RbTaS3 (Pnma) by r2SCAN+rVV10 => ρ_calc 4.45 g/cc, E_compound − E_competing phases -26 meV atom⁻¹, crystal binding energy relative to isolated atoms 5.01 eV per atom
Rb2AgIrBr6 (Fm-3m) by HSE06 under pressure (with r2SCAN's cells and pressures) => HSE06 band gap volume deformation potential -0.06 eV, HSE06 minimum direct gap deformation potential dE_g^dir/d ln V -0.06 eV
lead zinc tungstate (Pb2ZnWO6) (Cm) by an optimally tuned hybrid (PBE-based) => tuned short-range exact-exchange mixing parameter 20.5 %, spatial spread of the Wannier orbital on which the hybrid functional is tuned 1.39 Å²
VCrSb4 (P4/nbm) by r2SCAN => formation energy per atom 0.02 eV per atom
BaFeO3 (R3m) by r2SCAN => total magnetic moment per atom 0.30 Bohr magnetons per atom [experimental value: BaFeO3 (cubic perovskite, Pm-3m): saturation moment per atom = 0.7 μB (powder, in a saturating field, magnetisation)]
double perovskite Ca2CoTeO6 by r2SCAN+U => total magnetic moment per atom 0.00 Bohr magnetons per atom
TmInO3 (R32) by r2SCAN (remark: 4f moments left out) => total magnetic moment per atom 0.00 Bohr magnetons per atom
CuMnTeI (I212121), transition: Néel by r2SCAN fit to orders => mean-field Néel temperature T_N from energy mapping 252 K, Curie-Weiss temperature from energy mapping -252 K, spin-wave bandwidth (total-energy mapping method) 26 meV, spin-wave velocity (total-energy mapping) 11.9 km/s
Ba3Tm2S6 (R-3c) by r2SCAN => electronic dielectric permittivity ε_el (r2SCAN meta-GGA) 5.15
NiBe7B (R3m) by r2SCAN => ρ_calc 3.01 g/cc, crystal binding energy relative to isolated atoms 4.10 eV per atom, N(E_F) 0.19 per eV per atom
LiTaO2 (R3m) by r2SCAN => ρ_calc 9.52 g/cc, E_compound − E_competing phases 26 meV atom⁻¹, crystal binding energy relative to isolated atoms 6.36 eV per atom
LaY2Ni9 (R-3m) by r2SCAN => maximum local magnetic moment 0.30 μB, magnetization 0.11 T, magnitude of the spin polarization at the Fermi level 39 %, energy advantage of parallel spin alignment over the best alternative arrangement 6 meV per magnetic atom
Fe8N7 (F-43m) by r2SCAN => total magnetic moment per atom 0.00 Bohr magnetons per atom
Mn2C (Pnnm) by r2SCAN => maximum local magnetic moment 2.55 μB, magnetization 1.95 T, magnitude of the spin polarization at the Fermi level 13 %
nickel perrhenate (NiRe2O8) (P-3m1) by r2SCAN+rVV10 (remark: the magnetic order is undecided) => magnetization 0.14 T, energy advantage of parallel spin alignment over the best alternative arrangement 0.0 meV per magnetic atom
TlLaOS2 (P4/nmm) by r2SCANh => average volume per atom 21.7 A^3/atom